DFT results

BaMnRuH6 (space group #43) by DFT-r2SCAN → largest atomic moment 3.60 μB, magnetisation 0.00 T, lead of parallel spins over the best other order -27 meV per magnetic atom
zinc molybdate (space group #20) by DFT-r2SCAN → density 2.46 g/cm³, energy above competing phases 44 meV/atom, cohesive energy 5.02 eV/atom; vs experiment: ZnMoO4 (P-1): density 4.34 g/cm³
K2Mn3S4 (space group #72) by r2SCAN+rVV10 → calculated least direct gap 2.21 eV
Li2MnF4 (space group #139) by DFT-PBE → net moment 0.00 μB/atom
Cu2CdSiSe4 (space group #82) by HSEsol → calculated least direct gap 1.71 eV, density 5.50 g/cm³
NaMgCd3P3 (space group R3m) by DFT-r2SCAN → energy of formation -0.41 eV/atom
manganese dioxide (space group #60) by r2SCAN+U → density 5.28 g/cm³; vs experiment: MnO2 (phase not stated): density 5 g/cm³ (298 K)
Mn2Cr2VSe6 (space group #148) by DFT-r2SCAN → energy of formation -0.91 eV/atom
CsAuCl6 (space group #166) by r2SCAN+rVV10 → energy of formation -0.84 eV/atom
NaCa3Ag2As3 (space group #38) by DFT-PBE → density 4.76 g/cm³, energy above competing phases -1 meV/atom, cohesive energy 3.13 eV/atom, states at Fermi level 0.002 per eV per atom
rock-salt RbF (space group Fm-3m) by r2SCAN+rVV10 → energy of formation -2.92 eV/atom; vs experiment: formation enthalpy -131.8 kcal/mol (298 K)
Cr4ReB3 (space group #140) by DFT-r2SCAN → bulk modulus 209 GPa
M'-type gadolinium tantalate by DFT-r2SCAN → net moment 0.00 μB/atom; vs experiment: GdTaO4 (C2/c): saturation moment per atom 1.147 μB (powder, saturating magnetisation at 2 K and 9 T)
potassium dioxide (space group #15) by DFT-r2SCAN → density 2.05 g/cm³, energy above competing phases 56 meV/atom, cohesive energy 3.07 eV/atom; vs experiment: KO2 (I4/mmm): density 2.14 g/cm³
BaCa2Br6 (space group #162) by DFT-HSE06 → calculated band gap 5.96 eV
byströmite (magnesium antimonate) by DFT-r2SCAN → volume 11.2 Å³/atom; vs experiment: volume 10.97 Å³/atom (diffraction)
BiPtTe (space group #156) by DFT-r2SCAN → shear modulus 15 GPa, Young's modulus 40 GPa
LiAgB2S4 (space group F222) by DFT-r2SCAN → energy of formation -0.55 eV/atom
ZnNi4O5 (space group #160) by r2SCAN+U → largest atomic moment 1.66 μB, magnetisation 0.00 T, size of the spin polarisation at Fermi level 83 %, lead of parallel spins over the best other order -85 meV per magnetic atom
ScMg2Cu (space group #63) by DFT-r2SCAN → calculated band gap 0.00 eV
manganese hexafluorosilicate (space group #149) by r2SCAN+U → energy of formation -3.27 eV/atom
Cs2MoBr2Cl4 (space group I4/mmm) by r2SCAN+U+rVV10 → volume 31.1 Å³/atom
U2Ni21B6 (space group #225) by DFT-r2SCAN → volume 10.1 Å³/atom; vs experiment: volume 10.40 Å³/atom (diffraction)
phosphorus oxynitride (space group #2) by r2SCAN+rVV10 → density 2.29 g/cm³, cohesive energy 5.02 eV/atom